According to MACE-MPA-0 (machine-learned potential), B1 indium(III) nitride has a heat of formation of 0.25 eV per atom. In experiments on InN (P63mc), the formation enthalpy is -4.8 kcal/mol, or -0.104 eV/atom (298 K). According to PBEsol, Ag3ScGa2Se6 (I-4) has an orientationally averaged effective hole mass (harmonic average) of 1.660 m₀. According to GW (G0W0 from r2SCAN), Mg4ZnS5 (R3m) (ε_[11-20] = -0.75%, uniaxial) has a theoretical min. direct gap of 4.453 eV. At the PBEsol level, perovskite cadmium titanium oxide (Pnma) (ε_[001] = -1.6%, uniaxial) shows an onset energy of strong light absorption (abs. coeff. 10/μm) of 2.610 eV, a reflectance (589 nm) of 26.52 %, an index of refraction n for 589 nm light of 3.123, an extinction coefficient k at 589 nm of 0.000, an index of refraction n for 193 nm light of 2.022 and an extinction coefficient k at 193 nm of 1.227. According to HSE03, CoCuO4 (I41md) (at 8 GPa) has a magnetic moment per atom of 0.41 μ_B/atom. At the PBEsol level, orthorhombic barium disilicide (biaxial ε∥ = +3.6%, (100) plane) shows a mean atomic volume of 29.3 Å³ per atom. In experiments on unstrained BaSi2 (Pnma), the volume is 29.03 Å³/atom (diffraction). At the HSEsol level, Bi2SbTe3 (P-3m1) shows a theoretical energy gap of 0.00 eV. According to MACE-MPA-0 (machine-learned potential), NaAg3HfS4 (P-43m) has a compression modulus of 32 GPa. At the SCAN level, LaRuSi2 (Cmcm) shows an electronic DOS in a window of about ±0.2 eV centered on the Fermi energy of 0.666 states/eV per atom. According to PET-OMat-S (machine-learned potential), Ce2AsCl2I (P4mm) has an elastic stiffness constant C44 of 8.43 GPa, a Poisson's ratio (Voigt–Reuss–Hill average) of 0.341, a polycrystalline longitudinal elastic wave velocity vl of 3.468 km s⁻¹, a vt (polycrystal) of 1.705 km s⁻¹ and an elastic-constant Debye temperature TD of 190.4 K. At the CHGNet 0.3.0 (machine-learned potential) level, wolframite-type indium vanadate shows a mean atomic volume of 11.6 Å³ per atom. Experiment gives InVO4 (Cmcm) a volume of 13.53 Å³/atom (diffraction). At the HSE06 level, InAl5SbAs5 (P3m1) shows an onset energy of strong light absorption (abs. coeff. 10/μm) of 3.189 eV, a reflectance (589 nm) of 27.40 %, an index of refraction n for 589 nm light of 3.196, an extinction coefficient k at 589 nm of 0.038, an index of refraction n for 193 nm light of 1.665 and an extinction coefficient k at 193 nm of 2.795. According to PBEsol, Ca2MgTl4Al2 (P-1) has an electronic DOS in a window of about ±0.4 eV centered on the Fermi energy of 0.423 states/eV per atom. At the SOGGA11 level, WCoNi2Si5 (Imm2) shows a heat of formation of -0.21 eV per atom. According to HISS, C5H5NTe3 (P-1) has a theoretical min. direct gap of 0.948 eV. According to rev-vdW-DF2, HfZrV2Se8 (P2/m) (at 4 GPa) has a mean atomic volume of 20.5 Å³ per atom.